Simulation summary

B3LYP run on SnPbCd2Br4I4 (P-1), +2.25% biaxial strain in the (100) plane finished: theoretical smallest direct gap = 3.547 eV
HSE12 run on hexagonal lanthanum antimonide (P6_3/mmc, #194) finished: theoretical smallest direct gap = 0.808 eV
DFT-LDA run on TiZr2S5Se (Cm), -2.25% biaxial strain in the (001) plane (remark: doubtful: the gap is so narrow that the bands may be crossed or inverted) finished: theoretical smallest direct gap = 0.371 eV
DFT-LDA run on alpha-carbon tetrafluoride finished: theoretical smallest direct gap = 9.586 eV
HSEsol run on Mg3CdSn2O6 (P4mm) finished: theoretical smallest direct gap = 2.117 eV
evGW@r²SCAN run on orthorhombic Cd3Hg2S5 (Imm2, #44) finished: theoretical smallest direct gap = 1.164 eV
HSE06 hybrid DFT run on tetragonal Mg2Hg3Se5 (I-4m2, #119), with the lattice vectors of Mg2Hg3S5 finished: theoretical smallest direct gap = 1.427 eV, median energy of the optical transitions = 5.971 eV
B3LYP run on trigonal sulfur (P3_221, #154), (11-20) in-plane biaxial strain of +1.5% finished: theoretical smallest direct gap = 3.720 eV
RS-DDH run on orthorhombic carbon dioxide (Pbcn, #60) finished: theoretical smallest direct gap = 11.67 eV
HSE06 hybrid DFT run on tetragonal lead titanate, +0.75% [110]/[001] shear strain finished: theoretical smallest direct gap = 3.959 eV, hole mass (harmonic mean over directions) = 0.549 m_e, energy relative to the unstrained cell = 0.105 meV/atom, shear stress = 0.341 GPa
HSE06 hybrid DFT run on orthorhombic In3Al2Sb2As3 (Imm2, #44), ε_biax = +3% in the (010) plane, all other strains zero finished: theoretical smallest direct gap = 0.372 eV
r²SCAN+D3(BJ) run on triclinic Pb4H6Cl10Si4 (P-1, #2) finished: theoretical smallest direct gap = 2.532 eV
HSE06 hybrid DFT run on tetragonal BaCdBiF (P4/nmm, #129) finished: theoretical smallest direct gap = 0.814 eV
HSE06 hybrid DFT run on monoclinic CaCoF5 (C2/m, #12) finished: theoretical smallest direct gap = 4.481 eV, largest spin moment on one atom = 3.303 μB
HSE06 hybrid DFT run on rhombohedral NaCdF3 (R3c, #161) finished: theoretical smallest direct gap = 5.524 eV, median energy of the optical transitions = 15.06 eV
HSE06 hybrid DFT run on cubic Ag3SO4F (P-43m, #215) finished: theoretical smallest direct gap = 3.779 eV, hole mass (harmonic mean over directions) = 1.263 m_e
B1WC run on triclinic H3CdSBr3 (P1, #1), with the lattice vectors of H3CdSI3 finished: theoretical smallest direct gap = 3.806 eV
SCAN0 run on hexagonal Cs4K2SbP (P-6m2, #187), +2% [0001] uniaxial strain, lateral dimensions fixed finished: theoretical smallest direct gap = 1.528 eV
evGW@r²SCAN run on hexagonal calcium nitride (P6_3/mmc, #194) finished: theoretical smallest direct gap = 2.460 eV, median energy of the optical transitions = 5.564 eV [experimental value: Ca3N2 (α, anti-bixbyite, Ia-3): band gap = 1.55 eV]
r²SCAN0 run on rhombohedral CdHfF6 (R-3, #148) finished: theoretical smallest direct gap = 9.742 eV
r²SCANh run on monoclinic Sn3SSe5 (Cm, #8) finished: theoretical smallest direct gap = 1.481 eV [experimental value: Sn3SSe5 (alloy, P-3m1): optical gap = 1.41 eV (300 K, piezoreflectance)]
r2SCAN meta-GGA run on monoclinic ZnPbHg4S2Se4 (Cm, #8) finished: theoretical smallest direct gap = 0.950 eV
HSE06 hybrid DFT run on rhombohedral Zn3Ga2Se6 (R3, #146) finished: theoretical smallest direct gap = 2.237 eV
DFT (PBEsol) run on monoclinic Pt2SnGeSe2 (P2_1, #4), (001) in-plane biaxial strain of -3% finished: theoretical smallest direct gap = 0.854 eV